Calculated properties

When YSn2 (I41/amd) is calculated with DFT (PBEsol), the computed VBM–CBM gap is 0.0 eV. We ran HSE06 hybrid DFT on MoSI (F-43m) and found that its computed VBM–CBM gap is 1.7 eV. When Li$_2$GeTe$_2$ (Cm, No. 8) (NSP calculation) is calculated with r2SCAN+rVV10, the computed VBM–CBM gap is 1.2 eV. When TlGaO$_2$ (Ima2, No. 46) is calculated with HSE06 hybrid DFT, the computed VBM–CBM gap is 3.3 eV. We ran HSE06 hybrid DFT on Lu$_2$Cr$_4$GaAl (R$\bar{3}$m, No. 166) and found that its computed VBM–CBM gap is 1.0 eV. We ran r2SCAN meta-GGA on Ca2GaSn (Amm2) and found that its computed VBM–CBM gap is 0.0 eV. We ran HSE06 hybrid DFT on RhTaO4 (P-421m) and found that its computed VBM–CBM gap is 3.0 eV. When CsAgF$_3$ (I4/mcm, No. 140) is calculated with r2SCAN meta-GGA, the computed VBM–CBM gap is 0.2 eV. We ran r2SCAN meta-GGA on ZrBeSiAs (P4/nmm, No. 129) and found that its computed VBM–CBM gap is 0.0 eV. When CsLa5Te8 (C2/m) is calculated with HSE06 hybrid DFT, the computed VBM–CBM gap is 1.9 eV. We ran HSE06 hybrid DFT on tellurium(IV) oxide (Fdd2, No. 43) and found that its computed VBM–CBM gap is 4.4 eV. Experiment gives TeO2 (α, P41212) an optical gap of 3.75 eV. We ran HSE06 hybrid DFT on 2H-cadmium(II) iodide and found that its computed VBM–CBM gap is 3.3 eV. Experiment gives it a band gap of 3.48 eV (an indirect gap, at 77 K, by optical absorption, on a single crystal). We ran HSE06 hybrid DFT on PbSiTeO$_6$ (P312, No. 149) and found that its computed VBM–CBM gap is 3.8 eV. When actinium oxybromide (P4/nmm, No. 129) is calculated with r2SCAN+rVV10, the computed VBM–CBM gap is 4.6 eV. When K2CoTlH6 (Fm-3m) is calculated with HSE06 hybrid DFT, the computed VBM–CBM gap is 2.6 eV. We ran r2SCAN meta-GGA on RuAsTe (P2$_1$/c, No. 14) and found that its computed VBM–CBM gap is 0.3 eV. We ran HSE06 hybrid DFT on PbO (I4/mmm) and found that its computed VBM–CBM gap is 2.9 eV. As measured, PbO (litharge (α, tetragonal), P4/nmm) has a band gap of 1.9 eV. We ran DD-r2SCANH with spin-orbit coupling on molybdenum dioxydifluoride (R3, No. 146) and found that its computed VBM–CBM gap is 6.7 eV. When YPaPoO6 (C2/m) is calculated with HSE06 hybrid DFT, the computed VBM–CBM gap is 4.0 eV. When GeWO$_4$ (Cc, No. 9) (start: r²SCAN) is calculated with GW (G0W0@r2SCAN), the computed VBM–CBM gap is 2.3 eV. We ran HSE06 hybrid DFT on Rb3Ga5Al4 (I-4m2) and found that its computed VBM–CBM gap is 0.4 eV. We ran r2SCAN meta-GGA on Hg$_2$HfF$_6$ (R3m, No. 160) and found that its computed VBM–CBM gap is 2.3 eV. When KGaAsH (P3m1, No. 156) is calculated with HSE06 hybrid DFT, the computed VBM–CBM gap is 1.9 eV. When La$_2$CdSnO$_6$ (P2$_1$/c, No. 14) is calculated with HSE06 hybrid DFT, the computed VBM–CBM gap is 4.2 eV.